Computed values

formula	space group	case	functional	result
TaIr4Si	P21/m	(101) surface	DFT-r2SCAN	surface energy 2.4 J/m²
Cu<sub>2</sub>Pt<sub>6</sub>Ta	P-31m, no. 162	-	DFT-r2SCAN	bulk elastic modulus 233 GPa
NaBa4B3N6	Im-3m	-	an estimate of Ce³⁺'s light (r²SCAN+U ΔSCF and a learned potential's force constants, scaled to measurement)	predicted energy of the 5d–4f luminescence of Ce³⁺ 2.40 eV
Mg<sub>7</sub>Ni<sub>4</sub>O<sub>17</sub>V<sub>4</sub>	P-1, no. 2	ion: Cu, by: interstitial, directions: 1	a learned potential (on structures that it relaxed and DFT didn't)	lowest barrier to long-range interstitial Cu migration from a machine-learned interatomic potential 3.31 eV
Al<sub>2</sub>PbS<sub>3</sub>	P-31m, no. 162	-	DFT-r2SCAN	theoretical density 3.96 g/cm^3; decomposition energy (negative if stable) 152 meV/atom; cohesive energy E<sub>c</sub> 4.03 eV per atom
BiF<sub>24</sub>P<sub>7</sub>Pt<sub>2</sub>	R3m, no. 160	-	HSE06+D3	formation enthalpy -2.3 eV per atom
Bi2ScO4I	P4/mmm	-	r²SCAN+rVV10	net magnetic moment μ 0.0 μB/atom
Cr5B4	Immm	-	DFT-r2SCAN	shear modulus μ 210 GPa; Young's modulus E 480 GPa
Co5Ir	R3m	-	DFT-r2SCAN	theoretical density 11.55 g/cm^3; cohesive energy E<sub>c</sub> 5.07 eV per atom; total DOS at the Fermi energy 0.77 per eV per atom
Ti2BeAl	P4/mmm	-	DFT-r2SCAN	calculated electronic band gap 0.0 eV
SrNdAlGeO6	P4/n	-	DFT-r2SCAN	formation enthalpy -3.0 eV per atom
FeNi<sub>19</sub>O<sub>20</sub>	C2/c, no. 15	-	r²SCAN+U	shear modulus μ 104 GPa; Young's modulus E 267 GPa